Simulation summary

CuInS2 [P1] was studied in PBEsol (remark: doubtful: it relaxed to a cell whose proportions differ from the given one's by over 8%), where its formation energy equals -0.48 eV per atom. In experiments on CuInS2 (I-42d), the formation enthalpy is -221.7 kJ/mol.

Sc5In4Ga [P4/mmm] was studied in r2SCAN, where its formation energy equals -0.56 eV per atom.

C10H18Br2N4S2Sn [P-1] was studied in r²SCAN+D3(BJ), where its formation energy equals -0.22 eV per atom.

Al5 Co1 Pd3 Pt1 [Pmm2] was studied in HSE06 (remark: doubtful), where its formation energy equals -0.96 eV per atom.